Calculated properties

According to DFT-r2SCAN, Mn3CoP4 [Pm] has a site magnetic moment (max.) of 2.38 Bohr magnetons, a magnetization of 0.00 T, an absolute spin polarisation at the Fermi level of 0.00 % and a magnetic energy difference ΔE = E_other − E_FM (lowest-energy other order) of -30.3 meV per magnetic atom.
At the DFT-r2SCAN level, TiV2 [P-3m1] shows a shear modulus G of 46 GPa and a Young modulus of 123 GPa.
According to DFT-r2SCAN, AgCdVO4 [Cmcm] has a cell volume per atom of 13.5 Å³/atom. When AgCdVO4 (Pnma) is measured, the volume is 13.29 Å³/atom (diffraction).
At the the RPA on a second structure type (on r2SCAN's orbitals) level, half-Heusler ThRhSb shows a ΔE_RPA (ZrBeSi-type phase − this phase) of 167 meV atom⁻¹ and an absolute RPA energy difference relative to the ZrBeSi-type structure of 167 meV atom⁻¹.
According to r2SCAN+rVV10, suolunite (Ca2Si2O5(OH)2·H2O) [Fdd2] has a theoretical density of 2.76 g/cm^3, a formation energy with respect to competing phases of -5 meV atom⁻¹ and an energy of cohesion of 5.37 eV atom⁻¹. As measured, it has a density of 2.683 g/cm³ (suolunite).
At the DFT-r2SCAN level, the Sc3ZnGa2(01-14) surface [P-3m1] shows a γ_surf of 1.35 J/m^2.
According to DFT-HSE06, CrVMoO7 [P-1] has a heat of formation of -2.21 eV atom⁻¹.
At the DFT-r2SCAN level, the SrTeO4(001) surface [I4_1/a] shows a γ_surf of 0.57 J/m^2.
According to r2SCAN0, Sr5Sb2O2 [Ima2] has a computed bandgap of 2.84 eV.
At the DFT-r2SCAN level, the KAg9Al2(111) surface [I4_1/amd] shows a γ_surf of 0.86 J/m^2.
According to DFT-r2SCAN, Mg2ScSbO6 [R3] has a computed minimum direct energy gap of 4.75 eV.
According to DFT-r2SCAN, η-Mo6Ni6C has a theoretical density of 9.84 g/cm^3, a formation energy with respect to competing phases of -3 meV atom⁻¹, an energy of cohesion of 5.41 eV atom⁻¹ and a N(E_F) of 0.97 per eV per atom.
At the DFT-r2SCAN level, Ti2VPd [Fm-3m] shows a theoretical density of 6.81 g/cm^3, a formation energy with respect to competing phases of 89 meV atom⁻¹, an energy of cohesion of 4.80 eV atom⁻¹ and a N(E_F) of 0.90 per eV per atom.
At the PBEsol+DMFT at 600 K with a fixed double counting, paramagnetic level, HgCr2S4 [Fd-3m] shows a DMFT bandgap E_g in the PM phase of 1.2 eV, a maximum DMFT instantaneous local moment √⟨m_z²⟩ of 3.35 Bohr magnetons and a DMFT persistent local moment of 3.14 Bohr magnetons. In the lab, HgCr2S4 (Fd-3m) shows an optical gap of 1.4 eV (spinel, 298 K).
According to DFT-r2SCAN, the LiPbF5(110) surface [C2/c] has an E_vac − E_VBM of 9.41 eV.
According to DFT-r2SCAN, Sr2NiRh [R3m] has an energy release (−ΔE) on reactive uptake of N2 of 3.37 eV per molecule and a first-step gravimetric N2 capacity of 5.2 %.
According to DFT-PBEsol, V3Cr2Ga [P-3m1] has a total magnetic moment per atom of 0.00 μB/atom.
At the DFT-r2SCAN level, CaV3O7 [Pnma] shows a shear modulus G of 39 GPa and a Young modulus of 95 GPa.
According to DFT-r2SCAN, Fe2NiB [Pnma] has a computed bandgap of 0.00 eV.
According to DFT-r2SCAN, Mn3AuN [Pm-3m] has a theoretical density of 9.63 g/cm^3, a formation energy with respect to competing phases of -39 meV atom⁻¹, an energy of cohesion of 4.08 eV atom⁻¹ and a N(E_F) of 0.27 per eV per atom.
At the DFT-HSE06 level, BaMo3O10 [P21/c] shows a computed minimum direct energy gap of 3.81 eV and a computed E_gap with SO coupling of 3.76 eV.
At the DFT-r2SCAN level, FeIr4Al5 [P4/mmm] shows a theoretical density of 12.26 g/cm^3, a formation energy with respect to competing phases of 21 meV atom⁻¹, an energy of cohesion of 6.00 eV atom⁻¹ and a N(E_F) of 0.15 per eV per atom.
According to DFT-r2SCAN, Ti7W6O30 [P3] has a computed bandgap of 0.00 eV.
At the DFT-r2SCAN level, Ba4Nd2Cu6O13 [Fmmm] shows a K_0 of 109 GPa.